Simulation summary

Experimentally, unstrained BP (F-43m) has a volume of 11.68 Å³/atom (diffraction).
Q: What does GFN1-xTB (tight binding) give for wurtzite BP [P6₃mc, no. 186] (+2% uniaxial deformation along [112̄0])?
A: The atomic volume is 12.2 Å^3/atom.

Q: What does r2SCAN give for Al₃AsGa₂P₄ [Imm2, no. 44] (+2.4% (010) biaxial strain) (remark: without LO-TO splitting)?
A: The maximum zone-center phonon frequency (no LO-TO splitting) is 454 cm-1.

Q: What does MACE-MPA-0 (machine-learned potential) give for Co₂FeSi [Fm3̄m, no. 225] (-3.6% uniaxial deformation along [001])?
A: The ΔE vs. the undeformed cell is 5.494 meV atom⁻¹ and the uniaxial stress (tension positive) is -4.878 GPa.

Task: estimate the rVV10 result for CdFO₂Sb [P2₁/m, no. 11] (+0.5% (100) biaxial strain).
Answer: frequency of the lowest Γ-point optical mode (negative values denote imaginary frequencies) -38.92 cm-1

Task: estimate the PET-OMat-S (machine-learned potential) result for CoIr3Sb4TeSe3 [R3].
Answer: C44 73.67 GPa, maximum phonon frequency at Γ (simulation cell) 230.4 cm-1, Ir₄Sb₄TeSe₃–Co₄Sb₄TeSe₃ mixing energy (R3 endmembers as reference) 17.32 meV atom⁻¹, ν_VRH 0.262, polycrystalline P-wave velocity 4.542 km s⁻¹ and S-wave velocity of the polycrystalline material 2.581 km s⁻¹

Task: estimate the Stillinger-Weber (force field) result for Cd₅SeTe₄ [R3m, no. 160] (-3% (0001) biaxial strain).
Answer: atomic volume 31.4 Å^3/atom

Task: estimate the MS1 result for Au₂In₄Ni [R3̄m, no. 166] (remark: doubtful: it includes the strain energy of another functional's geometry).
Answer: E_f -0.23 eV/atom

Task: estimate the r2SCAN result for AlB2As2Sb [Imm2].
Answer: E_f 0.09 eV/atom

Q: What does HSE06 give for AlInLu₂O₆ [P2₁/c, no. 14]?
A: The computed energy gap is 5.63 eV.

Task: estimate the PBEsol+D3(BJ) result for BaBiNa [F4̄3m, no. 216].
Answer: ν_VRH 0.333, polycrystalline P-wave velocity 2.665 km s⁻¹, S-wave velocity of the polycrystalline material 1.334 km s⁻¹ and Debye temperature from elastic constants 130.5 K

Task: estimate the HISS result for AlIrPtTa [R3m, no. 160] (fixed TaIrCoAl cell).
Answer: near-Fermi-level density of states (DOS, window half-width ≈ 0.4 eV) 0.578 states/eV per atom

Q: What does r2SCAN+D4 give for C₄KN₄Na₃ [Pm, no. 6]?
A: The CBM effective mass is 1.79 m_0.